monoclinic BaAg₂HfSe₂S₂ (C2, no. 5); DFT-r2SCAN; hole eff. mass (directional harmonic avg.) 0.423 mₑ; Voigt–Reuss–Hill shear modulus 10.94 GPa; Hill-averaged Young's modulus 29.61 GPa; max. Γ phonon freq. (computed cell) 356.2 cm-1; BaAg₂HfSe₄–BaAg₂HfS₄ mixing energy (I222 endmembers as reference) 3.617 meV/atom; Poisson's ratio (Voigt–Reuss–Hill average) 0.353
Gd2S3-type Sc₂O₃ (Pnma, no. 62); DFT-PBEsol; softest optical mode frequency at q = 0 (negative if unstable) 94.76 cm-1; average high-frequency dielectric constant 5.686; polarization-averaged long-wavelength refractive index 2.385; vs experiment: Sc2O3 (Ia-3): electronic permittivity = 4 (square of refractive index), refractive index = 1.9943 (single crystal, at 589.3 nm, small-prism refractometry)